Calculated properties

HSE06 hybrid DFT gives HgFe2Br6Cl2 in P-3 a calculated energy band gap of 2.53 eV.

r2SCAN meta-GGA predicts that Sc5NiGa2 in Pbam has an ε_2 at 0.5 eV excluding the intraband (Drude) term of 64, an ε_2 at 0.75 eV excluding the intraband (Drude) term of 53, an ε_2 at 1 eV excluding the intraband (Drude) term of 38, an ε_2 at 1.25 eV excluding the intraband (Drude) term of 29, an ε_2 at 1.5 eV excluding the intraband (Drude) term of 22 and an ε_2 at 2 eV excluding the intraband (Drude) term of 14.

r2SCAN meta-GGA gives Ba1 O9 Pu2 Rb3 in Cm a calculated energy band gap of 0.74 eV.

r2SCAN+rVV10 predicts that Cl4 K2 Mg1 in I4/mmm has a VB1–VB2 splitting of 0.03 eV.

r2SCAN meta-GGA gives Au1 Ga2 Zr2 in C2/m a plasma frequency of 3.20 eV, a Fermi-surface rms average of v_F of 4.62 ×10⁵ m/s, a figure of merit ρ_0λ of 22.8 ×10⁻¹⁶ Ω m², a lowest free-carrier plasma energy of 2.84 eV, a highest plasma frequency ω_p in any direction of 3.80 eV and a product of bulk resistivity and mean free path (ρ_0λ) along the optimal axis of 16.2 ×10⁻¹⁶ Ω m².

r2SCAN meta-GGA predicts that YRhCuAu in Pmmm has a volume-specific absorption cross-section σ_abs/V of a small sphere in H₂O (400–700 nm) of 11 μm²/μm³ and a volume-specific absorption cross-section σ_abs/V of a small sphere in H₂O (700–1350 nm) of 2.9 μm²/μm³.

r2SCAN meta-GGA gives CaLaRu2Ge2 in P4mm (remark: metallic, and in good metals electrons carry most of the heat) a Pugh ratio (K/G) of 1.74, a longitudinal sound velocity v_L of 4.42 km s⁻¹, a v_t of 2.52 km s⁻¹, an average sound velocity of 2.80 km s⁻¹, a Θ_D of 300 K and a κ_L,min of 0.68 W m-1 K-1.

r2SCAN meta-GGA predicts that Ni12 Si7 Y2 in P-6 has an average volume per atom of 12.6 Å³/atom.

r2SCAN+rVV10 gives Bi2 Ce1 Se6 Tl3 in C2/m an electron effective mass of 0.25 m₀.

Experiment gives Mg4 N12 P6 S1 (I-43m) a volume of 12.37 Å³/atom (diffraction). r2SCAN meta-GGA predicts that Mg4 N12 P6 S1 in I-43m has an average volume per atom of 12.4 Å³/atom.

r2SCAN+rVV10 predicts that ordered BaSe0.75S0.25 in Pmmm has a m_h* along b of 0.59 m₀, a hole effective mass along the c axis of 1.1 m₀ and a m*_h,a of 1.1 m₀.

r2SCAN meta-GGA gives Pd2 Sr1 Zn3 in P6/mmm an occupation n_4d per Pd atom of 9.6, a DOS-weighted average of E − E_F over occupied Pd 4d states of -3.21 eV, an occupation n_3d per Zn atom of 10 and a DOS-weighted average of E − E_F over occupied Zn 3d states of -7.54 eV.